First-principles data

crystal  symmetry  case  method  remark  result  lab value
Y₄Zr₃O₁₂  P-1  -  HSE06 hybrid DFT  -  calculated least direct gap 5.96 eV  -
gamma-Ca₂GeO₄  -  -  r2SCAN, of the electrons alone, at long wavelengths  -  birefringence 0.047; refractive index 1.733  -
EuZnGe  P6₃/mmc  -  r2SCAN+rVV10  -  net magnetic moment 2.34 μB per atom  saturation moment per atom 2.333 μB (hexagonal ZrBeSi-type, single crystal, in a saturating field, 1.8 K, SQUID magnetometry)
La₃Mg₄Sn₄  Immm  -  r2SCAN meta-GGA  -  shear modulus 27 GPa; Young's modulus 69 GPa  -
InSe2  C2/m  -  G0W0 with spin-orbit coupling  -  calculated band gap 1.02 eV  -
Sc₃PbN  Pm-3m  (110) surface plane  r2SCAN+rVV10  -  surface energy 1.61 J/m²  -
zircon-type LuVO₄  I4₁/amd  (110) surface plane  the study of adsorption in HSE06+D4 (starting from r2SCAN's structures)  -  adsorption energy of OH by HSE06+D4 1.96 eV  -
Ta₂PdSe₄S₂  C2/m  -  r2SCAN+rVV10  -  calculated band gap 0.00 eV  -
Mo₄Cr  I4/m  -  r2SCAN meta-GGA  -  elongation of the equilibrium shape 1; flatness of the equilibrium shape 1; mean surface energy of the equilibrium shape 3.02 J/m²; formation energy of a 5 nm particle 0.449 eV per atom; sphericity of the equilibrium shape 0.96  -
Nb6AuSb  Pm-3  -  r2SCAN meta-GGA  -  net magnetic moment 0.00 μB per atom  -
ε-Ti2N  P42/mnm  (210) surface, slab: large  r2SCAN meta-GGA  -  adsorption energy of F by r2SCAN -3.098 eV  -
NaV₄O₉  Pc  -  r2SCAN+U  the magnetic order is undecided  net magnetic moment 0.07 μB per atom  -
Sn₃Sb₂Te₆  R-3m  NM calculation  r2SCAN+rVV10  -  volume 32.5 Å³ per atom  -
Al₂SbP  P-4m2  -  r2SCAN+rVV10  -  density 3.50 g/cm³; energy above competing phases 75 meV/atom; cohesive energy 3.87 eV/atom  -
LaY₃Mn₄Si₄  P4mm  -  r2SCAN meta-GGA  -  surface energy of the lowest termination of the easiest face 1.32 J/m²; work function of the lowest termination of the easiest face 3.14 eV  -
Ti3Ir3Al2  P4/mmm  (001) surface  r2SCAN meta-GGA  perhaps lowered by a distortion  surface energy 1.91 J/m²  -
Mg₂ZnS₃  Cc  substitutional As on the S site  the study of a defect (r2SCAN, against HSE06's band edges)  -  defect's formation energy in mid-gap, under the growth that favours it 1.42 eV  -
Ba16GaAl31O64  P1  -  r2SCAN meta-GGA  -  density 4.11 g/cm³; energy above competing phases 2 meV/atom; cohesive energy 6.23 eV/atom  -
Sc4TcGa  P21/m  -  r2SCAN meta-GGA  -  shear modulus 43 GPa; Young's modulus 110 GPa  -
Ba₂CuO₃  Immm  -  r2SCAN meta-GGA  -  density 6.28 g/cm³; energy above competing phases -26 meV/atom; cohesive energy 4.94 eV/atom  -
MgHg₂Cd₂Te₅  I-4m2  -  r2SCAN meta-GGA  -  electronic permittivity by r2SCAN 8.93  -
Nb₃N  Pnma  (100) surface plane  DFT-LDA  -  surface energy 2.72 J/m²  -
AgMg₂AlS₄  I-42m  -  r2SCAN meta-GGA  -  depth of the self-trapped hole's level 0.47 eV; hole self-trapping energy 0.16 eV  -
Ti₃ON  R3c  -  DFT-LDA  -  bulk modulus 249 GPa  -